Q: What does HSE06 give for LiAuF$_6$ (R-3, #148)?
A: The calculated band gap is 4.29 eV.

Q: What does rev-vdW-DF2 give for K$_2$O (R-3m, #166)?
A: The calculated band gap is 0.89 eV.

Task: estimate the r2SCAN+rVV10 result for CoCl$_2$ (I4$_1$/amd, #141).
Answer: calculated band gap 1.24 eV
Experiment gives CoCl2 (R-3m) an optical gap of 3.35 eV (single crystal, charge-transfer absorption edge).

Q: What does HSE06 give for ordered Rb₀.₂₅K₀.₇₅Cl (Im-3m)?
A: The calculated band gap is 6.45 eV.

Task: estimate the r2SCAN+rVV10 result for Cs$_2$Pd$_3$Se$_4$ (Fmmm, #69).
Answer: calculated band gap 1.20 eV

Task: estimate the r2SCAN result for K2OsI6 (P21/c).
Answer: calculated band gap 0.24 eV

Task: estimate the r2SCAN result for KCuMgS$_2$ (I-4m2, #119).
Answer: calculated band gap 2.09 eV

Task: estimate the GW (G0W0 from HSE06) result for RbBiClF$_6$ (Cm, #8) (start: HSE06).
Answer: calculated band gap 6.31 eV